We ran LDA on rutile NiF2 (#136) (+1% biaxial strain in the (001) plane) (remark: doubtful) and found that its total energy per atom referenced to zero strain is 0.893 meV per atom and its average in-plane stress (tensile positive) is 1.402 GPa.
We ran MACE-MPA-0 (machine-learned potential) on AgRu (P-6m2) and found that its V/N is 15.7 Å³/atom.
We ran r2SCAN on Fe3Co4PtPd4 (#25) (on the lattice of Fe3Co4PtNi4) and found that its net spin moment is 1.43 μB per atom.
When SrCo2Ge2 (#139) is calculated with LDA, the V/N is 16.4 Å³/atom.
We ran PBE on YPdScO4 (#107) and found that its V/N is 12.4 Å³/atom.
We ran LDA on SbI3 (#173) and found that its electron effective mass is 0.44 m_e.
We ran r2SCAN on a nanosheet of MoTe2 and found that its electron affinity (EA) is 3.93 eV.
We ran HSE03 on Na3As (#225) and found that its calculated direct band gap is 0.702 eV.
We ran PBE on Ta4TiNbC2N4 (#156) and found that its enthalpy of formation is -0.89 eV/atom.
We ran LDA on GaAl2N3 (#71) and found that its directionally averaged hole effective mass (harmonic mean) is 0.685 m_e.
We ran PET-OMAD-S+D3(BJ) (machine-learned potential) on BiSbSeTe2 (C2/m) (C2/m order with 67% unlike pairs) and found that its energy measured from that of the C2/m ordering with an unlike-pair fraction of 56% is 1.147 meV per atom.
When SnSi4C2Ge3 (Cm) (+2% uniaxial strain along [001]) is calculated with GFN1-xTB (tight binding), the electronic DOS in a window of about ±0.2 eV centered on the Fermi energy is 0.029 states/eV per atom, the total energy per atom referenced to zero strain is 3.849 meV per atom and the stress along the uniaxial loading direction (positive for tension) is 3.402 GPa.
When GeSiO4 (C2) (+2.4% biaxial strain in the (001) plane, other dimensions held) is calculated with LDA (remark: doubtful), the directionally averaged hole effective mass (harmonic mean) is 3.248 m_e.
When Ga2Al2N3As (Pm) is calculated with PET-MAD-S 1.6 (machine-learned potential), the V/N is 13.2 Å³/atom.
We ran PBE on Ag5CuSn2 (#6) (-1.5% uniaxial strain along [100]) and found that its electronic DOS in a window of about ±0.2 eV centered on the Fermi energy is 0.266 states/eV per atom, its total energy per atom referenced to zero strain is 0.969 meV per atom and its stress along the uniaxial loading direction (positive for tension) is -1.014 GPa.
We ran PBEsol on Ta2W3 (#69) (+2% uniaxial strain along [100]) and found that its electronic DOS in a window of about ±0.2 eV centered on the Fermi energy is 0.584 states/eV per atom, its total energy per atom referenced to zero strain is 5.500 meV per atom and its stress along the uniaxial loading direction (positive for tension) is 5.160 GPa.
When zinc-blende InSb (-1% uniaxial strain along [111]) is calculated with r2SCAN (remark: doubtful: the gap is so narrow that the bands may be crossed or inverted), the calculated direct band gap is 0.061 eV. Experimentally, unstrained InSb (ZnS type, F-43m) has a band gap of 0.17 eV (298 K).
We ran PBE+D3(BJ) on β-In2Se3 (remark: doubtful) and found that its electronic DOS in a window of about ±0.2 eV centered on the Fermi energy is 0.099 states/eV per atom.
We ran r2SCAN+rVV10 on MgRuP2 (#160) and found that its calculated E_gap is 0.00 eV.
We ran PBE+D3(BJ) on MgTl2As2 (#166) and found that its bulk modulus is 40 GPa.
We ran PBEsol on Cu3NiAl4 (R3) and found that its enthalpy of formation is -0.29 eV/atom.
When KGe3P3 (#26) is calculated with HSE06@PBE, the calculated E_gap is 1.63 eV.
We ran GFN1-xTB (tight binding) on ordered W0.5Mo0.5Se2 (#59) (-3% uniaxial strain along [001]) and found that its calculated direct band gap is 1.303 eV. Measurements on unstrained W0.5Mo0.5Se2 (alloy, P63/mmc) find a smallest direct gap of 1.56 eV (optical absorption at room temperature).
When TaNiSi4 (#22) is calculated with WC, the calculated E_gap is 0.00 eV.